Simulation summary

compound & symmetry & functional & remark & E_form [eV/atom] & experiment \\
\hline
Mg2GeO4 & P-3m1 & r2SCAN-L & - & -2.42 & - \\
BaCo2Si2 & I4/mmm & TM & - & -0.48 & - \\
ScPdCu & I4mm & DFT (LDA) & doubtful: it includes the strain energy of another functional's geometry & -0.57 & - \\
SrNiSiN & P4/nmm & OFR2 & doubtful: it includes the strain energy of another functional's geometry & -0.90 & - \\
Pt3B & P6_322 & optB88-vdW & doubtful: it includes the strain energy of another functional's geometry & -0.13 & - \\
CdHg3STe3 & R3m & DFT (LDA) & - & -0.22 & - \\
alpha-PbO2-type GeO2 & Pbcn & RPA@r2SCAN & - & -1.84 & GeO2 (phase not stated): formation enthalpy = -580 kJ/mol (298 K) \\
LaTiPt2Zn & I-4m2 & r2SCAN+rVV10 & - & -0.91 & - \\
Ba2CaS3 & P-3m1 & DFT-PBEsol & - & -2.14 & - \\
InAu5Al & P4/mmm & DFT-r2SCAN & - & -0.22 & - \\
BeHgMg2S4 & R3m & DFT (LDA) & - & -1.02 & - \\
YInGe2O7 & C2 & DFT-HSE06 & - & -2.21 & - \\
Hf3ScTi4P4 & I4mm & DFT-HSE06 & - & -1.24 & - \\
Sc2Se3 & R-3c & optB86b-vdW & - & -1.71 & - \\
Sc4GaAlN6 & Amm2 & DFT-PBEsol & - & -1.54 & - \\
SbCl2Br & P1 & rVV10 & - & -0.96 & - \\
Cs2Be2Br3Cl3 & P1 & DFT-PBEsol & - & -1.66 & - \\
HfPd2Te6 & R-3 & DFT (LDA) & - & -0.40 & - \\
La3YLu2Se3S3 & Cm & BEEF-vdW & - & -1.94 & - \\
TiV2RuN4 & P-3m1 & DFT (LDA) & doubtful: it includes the strain energy of another functional's geometry & -1.42 & - \\
RbNaZn2P2 & P4mm & optB88-vdW & - & -0.43 & - \\
CdAs2 & Pna21 & optB86b-vdW & doubtful: it includes the strain energy of another functional's geometry & 0.00 & CdAs2 (I4122): formation enthalpy = -23.4 kJ/mol (by electromotive force measurements) \\
AgGa2AsTe2 & I-4m2 & DFT-PBEsol & - & -0.22 & - \\
YTiHfIr2 & I-4m2 & DFT-r2SCAN & - & -0.88 & - \\
Rb2K2Au4Se3S & Imm2 & DFT (LDA) & doubtful: it includes the strain energy of another functional's geometry & -0.67 & - \\
Ba3MgAg2 & P4/mmm & MS0 & - & -0.17 & - \\
SrIrZnGa & R3m & DFT-HSE06 & doubtful: it includes the strain energy of another functional's geometry & -0.41 & - \\
Rb2Au2Se3S & Amm2 & DFT-r2SCAN & - & -0.71 & - \\
K2TiRuO6 & Fm-3m & DFT-PBEsol & - & -1.89 & - \\
AgNiGaAl & P4mm & DFT-HSE06 & - & -0.29 & - \\
K2ThSnS4 & P2/m & r2SCAN+D3(BJ)-ATM & doubtful: it includes the strain energy of another functional's geometry & -1.65 & - \\
Rb2SeCl4Br2 & I4/mmm & PET-MAD-S 1.6 (machine-learned potential) & - & -1.29 & - \\